First-principles data

[r2SCAN meta-GGA] ordered ZnSe0.5S0.5 (space group R3m): volume = 21 Å³ per atom
[r2SCAN meta-GGA] Cd3Zn3TeS3Se2 (space group Cm): volume = 25 Å³ per atom
[r2SCAN meta-GGA] Sr5Ca (space group P-62m): volume = 55 Å³ per atom
[r2SCAN+rVV10] MnFeAu4Pd3 (space group Cm): volume = 16 Å³ per atom
[DFT (PBEsol)] HfZr2Ga2 (space group P4/mbm): volume = 19 Å³ per atom
[SOGGA] Na5AuBrCl3 (space group Cm): volume = 23 Å³ per atom
[DFT (PBEsol)] ordered Zn2Si2Bi3Sb0.5P0.5 (space group P1): volume = 28 Å³ per atom
[SevenNet-l3i5 (machine-learned potential)] Li3SbO4 (space group P2/c): volume = 10 Å³ per atom [experimental value: volume = 9.49 Å³/atom (293 K, diffraction)]
[HSE06 hybrid DFT] alpha-Na2UO4: volume = 14 Å³ per atom [experimental value: Na2UO4 (Pccn): volume = 14.49 Å³/atom (diffraction)]
[DFT (PBEsol)] NbW2Mo4 (space group Fmmm): volume = 16 Å³ per atom
[DFT (PBEsol)] Ti5CN4 (space group I4/mmm): volume = 9 Å³ per atom
[DFT (PBEsol)] ZrPtNi2Pd2 (space group Imm2): volume = 14 Å³ per atom
[r2SCAN meta-GGA] Al6SbPAs4 (space group Cm): volume = 23 Å³ per atom
[r2SCAN meta-GGA] CsCl-type RhIn (space group Pm-3m): volume = 16 Å³ per atom [experimental value: volume = 16.32 Å³/atom (diffraction)]
[EAM (force field)] TaPt (space group P4/mmm) (remark: doubtful: it relaxed to a cell whose proportions differ from the given one's by over 8%): volume = 17 Å³ per atom
[r2SCAN meta-GGA] AlInGa3P5 (space group Cm): volume = 21 Å³ per atom
[DFT (PBEsol)] SrCo2PAs (space group I4mm): volume = 17 Å³ per atom
[r2SCAN meta-GGA] Ni3AsS (space group Pmc2_1): volume = 14 Å³ per atom
[optB88-vdW] ordered Sn0.5Ge0.5O2 (space group I4_1md): volume = 11 Å³ per atom
[DFT (PBEsol)] BaMnF4 (space group Cmc2_1) (remark: not the ground state): volume = 16 Å³ per atom [experimental value: volume = 15.93 Å³/atom (255 K, diffraction)]
[r2SCAN meta-GGA] CoPdSb2 (space group P-3m1): volume = 18 Å³ per atom
[MACE-MPA-0+D3(BJ) (machine-learned potential)] Ga3BN4 (space group P-43m): volume = 10 Å³ per atom
[DFT (PBEsol)] ordered Nb2WSi1.5Ge0.5 (space group Amm2): volume = 15 Å³ per atom
[r2SCAN meta-GGA] LiTbSe2 (space group R-3m): volume = 23 Å³ per atom
[HSE06 hybrid DFT] Ti6NbBi (space group Amm2): volume = 18 Å³ per atom
[DFT (PBEsol)] Cr4Ni (space group Fmmm): volume = 11 Å³ per atom
[r2SCAN meta-GGA] In2AlPSbAs (space group Pm): volume = 28 Å³ per atom
[r2SCAN meta-GGA] Hf3Cu4Si2 (space group P-62m): volume = 15 Å³ per atom
[HSE06 hybrid DFT] Ta3W (space group P4/mmm): volume = 17 Å³ per atom
[DFT (PBEsol)] ordered In0.5Al0.5P0.25Sb0.75 (space group Cmm2): volume = 29 Å³ per atom
[DFT (PBEsol)] Ce2SO3 (space group Pn-3m): volume = 16 Å³ per atom
[r2SCAN meta-GGA] CuIrIn4 (space group P4/mmm): volume = 21 Å³ per atom